Formula & Space group & measured & Functional & Volume per atom [Å³/atom] \\
\hline
calcium tantalum titanium oxide Ca₂TaTiO₆ & Fm3̄m, cubic & - & DFT-PBEsol & 12.0 \\
Tl₄Ga₄SSe₇ & Pm, monoclinic & - & PET-MAD-S 1.6+D3(BJ) (machine-learned potential) & 27.0 \\
hcp Al & - & Al (Fm-3m): volume 16.41 Å³/atom (diffraction) & DFT-PBEsol & 16.4 \\
Sn₂GeSe₆ & P3̄1m, trigonal & - & DFT (LDA) & 23.8 \\